How well do first-principles methods describe EuIrGe3 (I4mm)?

### Lattice constant a
| source | value | notes |
|---|---|---|
| DFT-PBEsol | 4.385 Å | calculated |
| vdW-DF3-opt2 | 4.431 Å | calculated |
| DFT-HSE06 | 4.445 Å | calculated |
| PBE0 | 4.445 Å | calculated |
| DFT-PBE | 4.456 Å | calculated |
| DFT-r2SCAN | 4.426 Å | calculated |
| DFT (LDA) | 4.347 Å | calculated |
| HSE06+D3 | 4.363 Å | calculated |
| vdW-DF-cx | 4.401 Å | calculated |
| B3LYP | 4.533 Å | calculated |
| BLYP | 4.57 Å | calculated |
| r2SCANh | 4.433 Å | calculated |
| LAK | 4.468 Å | calculated |
| r2SCAN+rVV10 | 4.406 Å | calculated |
| measured | 4.43 Å | tetragonal BaNiSn3-type, powder XRD |

### Lattice constant c
| source | value | notes |
|---|---|---|
| DFT-PBEsol | 10 Å | calculated |
| DFT-HSE06 | 10.04 Å | calculated |
| vdW-DF2 | 10.41 Å | calculated |
| PBE+D3 | 10.04 Å | calculated |
| RPBE | 10.22 Å | calculated |
| PBE0 | 10.03 Å | calculated |
| optB86b-vdW | 10.03 Å | calculated |
| DFT-r2SCAN | 10.04 Å | calculated |
| BEEF-vdW | 10.16 Å | calculated |
| BLYP | 10.31 Å | calculated |
| DFT-PBE | 10.14 Å | calculated |
| vdW-DF3-opt2 | 10.04 Å | calculated |
| r2SCANh | 10.01 Å | calculated |
| DFT (LDA) | 9.924 Å | calculated |
| measured | 10.041 Å | tetragonal BaNiSn3-type, powder XRD |

### Net moment
| source | value | notes |
|---|---|---|
| DFT-r2SCAN | 0 μB/atom | calculated |
| B3LYP | 1.388 μB/atom | calculated |
| r2SCAN0 | 1.414 μB/atom | calculated |
| DFT-HSE06 | 1.39 μB/atom | calculated |
| PBE0 | 1.388 μB/atom | calculated |
| DFT-PBEsol | 1.342 μB/atom | calculated |
| HSE06+D3 | 1.384 μB/atom | calculated |
| measured | 1.4 μB | saturation moment per atom, single crystal, in a saturating field, high-field magnetization |

### Bulk modulus
| source | value | notes |
|---|---|---|
| PET-OMat, Reuss's bound at 300 K, on a structure that the potential relaxed and DFT didn't | 82.5 GPa | calculated |
| revPBE | 87.2 GPa | calculated |
| DFT-PBE | 92.6 GPa | calculated |
| PBE0 | 98.5 GPa | calculated |
| DFT-HSE06 | 98.4 GPa | calculated |
| B3LYP | 82.4 GPa | calculated |
| BEEF-vdW | 84.1 GPa | calculated |
| HSEsol | 107 GPa | calculated |
| revPBE+D3 | 104 GPa | calculated |
| DFT (LDA) | 112 GPa | calculated |
| r2SCAN, Reuss's bound at 300 K | 97.5 GPa | calculated |
| r2SCAN+D3 | 107 GPa | calculated |
| DFT-PBEsol | 105 GPa | calculated |
| DFT-r2SCAN | 102 GPa | calculated |
| measured | 100 GPa | powder, 295 K, synchrotron XRD to 38 GPa in neon |
| measured | 101.4 GPa | powder, synchrotron XRD in neon |